Computed values

| compound | symmetry | system | observed | method | remark | result |
|---|---|---|---|---|---|---|
| MoReS$_4$ | C2/m | - | - | LDA | - | density of states within about 0.4 eV of the Fermi level 0.443 states/eV per atom |
| CsLaTe2 | R3m | (11-20) surface, 11.7 Å film | - | HSE06 | - | electron affinity 2.34 eV |
| Ga$_2$AlN$_2$As | Pm | neutral As interstitial, 24-site supercell | - | r²SCAN | - | largest shift of a host atom 1.792 Å |
| Pd2Se3S | P-3m1 | - | - | rVV10 | - | density of states within about 0.4 eV of the Fermi level 0.419 states/eV per atom; energy of mixing from PdSe2 and PdS2 in the P-3m1 structure 1.917 meV/atom |
| FeIr7 | I4/mmm | Cu substituting for Fe, 1 in 4 | - | r²SCAN | doubtful: it includes the strain energy of another functional's geometry | substitution energy 0.80 eV |
| Pt$_8$Sb | I4/mmm | neutral Sb antisite on the Pt site (next to 11 Pt and 1 Sb), 27-site supercell | - | PBEsol | - | density of states within about 0.4 eV of the Fermi level 0.804 states/eV per atom |
| GaAlBAs$_3$ (100) surface | Imm2 | 9.4 Å thick film | - | r²SCAN+D3(BJ) | - | ionization potential 4.85 eV |
| VPt | P4/mmm | - | volume = 14.08 Å³/atom (diffraction) | MACE-MPA-0 (machine-learned potential) | - | volume 14.3 Å³ per atom |
| Sn5Se6 | C2/m | (010) surface, 6.1 Å film | - | PBEsol | - | work function 4.66 eV |
| InGa$_2$B$_2$As$_5$ | R3m | Al incorporated on the B sublattice (site 2 of 2), 1 of 8 replaced | - | r²SCAN | - | lattice constant a 3.860 Å; lattice constant c 47.91 Å; mean distance from the doped site to its 4 nearest neighbours 2.471 Å; change in volume per atom 2.275 % |
| In$_2$GaTe$_3$ | P$\bar{3}$m1 | neutral In interstitial, 24-site supercell | - | LAK | - | density of states within about 0.4 eV of the Fermi level 0.388 states/eV per atom |
| Ti2Pt2GeSi | R3m | - | - | LDA | - | energy of formation -0.95 eV per atom |
| Cu$_2$SiS$_3$ | - | (010) surface slab, ≈11-Å-thick layer with the outermost S substituted by Te, indices in the ordered crystal's lattice basis | - | WC | - | density of states within about 0.2 eV of the Fermi level 0.162 states/eV per atom |
| Cd2ZnSe3 | P31m | (10-10) surface, 12.6 Å film | bulk Cd2ZnSe3 (alloy, P63mc): band gap = 1.99 eV (295 K, photoluminescence) | HISS | - | calculated band gap 2.73 eV |
| Sn$_2$Te$_5$ (100) surface | C2/m | 17.5 Å thick film | - | TM | - | ionization potential 4.66 eV |
| BaCaLa | P4/nmm | (100) surface, 7.8 Å film | - | HSE06 | - | density of states within about 0.2 eV of the Fermi level 1.240 states/eV per atom |
| CaO$_3$ | Aea2 | - | - | HSE06 | - | volume 12.3 Å³ per atom |
| FeAl6 | Cmcm | Sn substituting for Al (site 1 of 3), 1 in 24 | - | LDA | - | density of states within about 0.4 eV of the Fermi level 0.360 states/eV per atom |
| KTaO$_3$ | C2/m | neutral K vacancy, vs. pure elements, 30 atoms/cell | - | r²SCAN+rVV10 | - | defect formation energy 4.74 eV |
| BaCuAlSi$_2$ | I$\bar{4}$m2 | Zn incorporated on the Si sublattice, 1 of 10 replaced | - | r²SCAN+SOC | - | density of states within about 0.4 eV of the Fermi level 0.212 states/eV per atom |
| Ba4RhO6 | I4/mmm | neutral O vacancy (next to 1 Rh), 33-atom cell, from the pure elements | - | HSE06 | doubtful: it includes the strain energy of another functional's geometry | defect formation energy 1.29 eV |
| KNO$_2$ (001) surface | P2$_1$/c | 16.8 Å thick film | - | r²SCAN | - | electron affinity 2.58 eV |
| Sn$_4$Cd$_3$HgSe$_8$ | R3m | - | - | HSE06+D3 | - | energy of mixing from SnHgSe2 and SnCdSe2 in the R3m structure 0.657 meV/atom |
| Pd$_5$AgSn$_3$ (11$\bar{2}$0) surface | P6$_3$/mcm | 7.9 Å thick film | - | r²SCAN+rVV10 | - | work function 4.60 eV |
| TiMo$_3$S$_5$Se$_3$ | Cm | N incorporated on the Se sublattice (site 2 of 3), 1 of 6 replaced | - | r²SCAN+rVV10 | - | lattice constant a 25.80 Å; lattice constant b 3.225 Å; lattice constant c 5.626 Å; mean distance from the doped site to its 3 nearest neighbours 1.988 Å; change in volume per atom -0.954 % |
| Ti$_2$MnF$_9$ | P$\bar{3}$m1 | Zr incorporated on the Ti sublattice, 16.7% Zr-doped | - | r²SCAN | - | net spin moment of the cell 18 μB; largest spin moment on one atom 4.358 μB |
| Sr$_4$Sb$_2$N (100) surface | I4/mmm | 7.5 Å thick film | - | HSE06 | doubtful: it includes the strain energy of another functional's geometry | surface energy 0.64 J/m² |
| InAlAsSb (11$\bar{2}$0) surface | R3m | 8.6 Å thick film | - | HSE06 | - | mean distance to the nearest neighbour 2.599 Å; distance between the film's outermost nuclei 7.707 Å; shortest distance between two atoms 2.454 Å |
| Bi2PoSe2 | R3m | - | - | rVV10 | - | energy of formation -0.31 eV per atom |
| SnGeTe$_3$ | P$\bar{3}$1m | neutral Sn vacancy, vs. pure elements, 30 atoms/cell | - | rVV10 | - | defect formation energy 1.80 eV |
| CaLa$_3$Te$_4$ | P6$_3$/mmc | neutral La interstitial, 64-site supercell | - | r²SCAN | - | density of states within about 0.4 eV of the Fermi level 0.624 states/eV per atom |
| Nb4Cr3 | P6/mmm | - | - | PET-OMat-S (machine-learned potential) | - | energy of formation 0.03 eV per atom |